Formula, Space group, Case, Method, Remark, Result, expt.
α-Bi2Mo3O12, -, -, r2SCAN, -, optical dielectric constant 5.06, -
cubic Y2O3, Ia-3, -, rev-vdW-DF2, -, C33 214 GPa; C44 75.0 GPa; C66 75.0 GPa, C44 = 74.6 GPa (cubic)
BaIrO3, Pm-3m, -, optB86b-vdW, -, E_f -1.7 eV/atom, -
cubic SiB6, -, -, HSEsol, -, cell length a 4.101 angstrom, a = 4.13 Å (diffraction)
Pb4FeSb6S14, P21/c, -, HSEsol, -, bulk modulus 35 GPa, -
gamma'-MoC, -, -, r²SCAN+rVV10, -, cell length a 3.010 angstrom; c 10.605 angstrom, "a = 2.932, c = 10.97 Å (γ', TiAs type, 298 K)"
rocksalt CsF, -, -, HSE06+D3, -, shear modulus (isotropic average) 11.1 GPa; orientation-averaged Young's modulus 29.2 GPa; isotropic Poisson's ratio 0.320; C11 54.2 GPa; C12 13.4 GPa; C13 13.4 GPa, "shear modulus = 9.61 GPa (NaCl structure, polycrystal, 298 K, Voigt-Reuss-Hill average of single-crystal constants, from single-crystal elastic constants), Young's modulus = 25.41 GPa (NaCl structure, polycrystal, 298 K, Voigt-Reuss-Hill average of single-crystal constants, from single-crystal elastic constants), Poisson's ratio = 0.323 (NaCl structure, polycrystal, 298 K, Voigt-Reuss-Hill average of single-crystal constants, from single-crystal elastic constants), C11 = 44.06 GPa (NaCl structure), C12 = 13.8 GPa (NaCl structure, single crystal, 298 K, adiabatic, ultrasonic)"
1T-VSe2, -, -, OFR2, -, cell length a 3.338 angstrom; c 6.131 angstrom, "a = 3.35, c = 6.12 Å (1T)"
rocksalt PbSe, Fm-3m, -, BLYP, -, C33 93.9 GPa; C44 17.8 GPa; C66 17.8 GPa, C44 = 15.91 GPa (298 K)
Ni2TiSn, Fm-3m, -, PBEsol, -, cell length a 6.039 angstrom, "a = 6.089 Å (AlCu2Mn type, powder)"
Na2Zn3(SeO3)4, C2/c, at the r2SCAN geometry, DD-r²SCANH with spin-orbit coupling, -, calculated lowest direct bandgap 6.86 eV, -
HoIr, Pm-3m, -, revTPSS, -, cell length a 3.367 angstrom, a = 3.383 Å (CsCl type)
Na2ZnGe2Se6, I4/mcm, -, HSE06, -, E_f -0.7 eV/atom, -
Bi2ZnB2O7, Pba2, -, MS2, -, C33 178 GPa; C44 56.9 GPa; C66 47.3 GPa, -
EuMnO3, Pnma, -, r²SCAN+D4, -, E_f -2.8 eV/atom, -
marcasite-type RuSb2, -, -, PBE, -, E_f -0.2 eV/atom, "formation enthalpy = -50.39 kJ/mol (powder, high-temperature direct synthesis calorimetry)"
Pb2(VO)3(SeO3)5, Pnma, -, RPBE, it relaxed far from the starting structure, E_f -1.2 eV/atom, -
Sn4As3, R-3m, -, LDA, -, E_f -0.1 eV/atom, -
Ti5Si3, P63/mcm, -, HSE06, -, spin magnetic moment μS on the titanium atom 0.27 Bohr magnetons, -
rhombohedral CsGeI3, -, -, r²SCANh, -, calculated lowest direct bandgap 1.53 eV, band gap = 1.6 eV
TaNi3, P21/m, -, "r²SCAN+rVV10, corrected for spin-orbit coupling", -, E_f -0.3 eV/atom, -
CeSn3, Pm-3m, -, rVV10, -, shear modulus (isotropic average) 28.3 GPa; orientation-averaged Young's modulus 72.4 GPa; isotropic Poisson's ratio 0.281; C11 79.3 GPa; C12 42.9 GPa; C13 42.9 GPa, "Young's modulus = 69 GPa (nanoindentation), C11 = 81 GPa"
TiBr4, Pa-3, -, LAK, -, volume per atom 35 A^3/atom, volume = 35.67 Å³/atom (diffraction)
beta′-MgAg, -, -, LDA, -, bulk modulus 83 GPa, "bulk modulus = 64.8 GPa (beta', single crystal, 350 K, from single-crystal elastic constants)"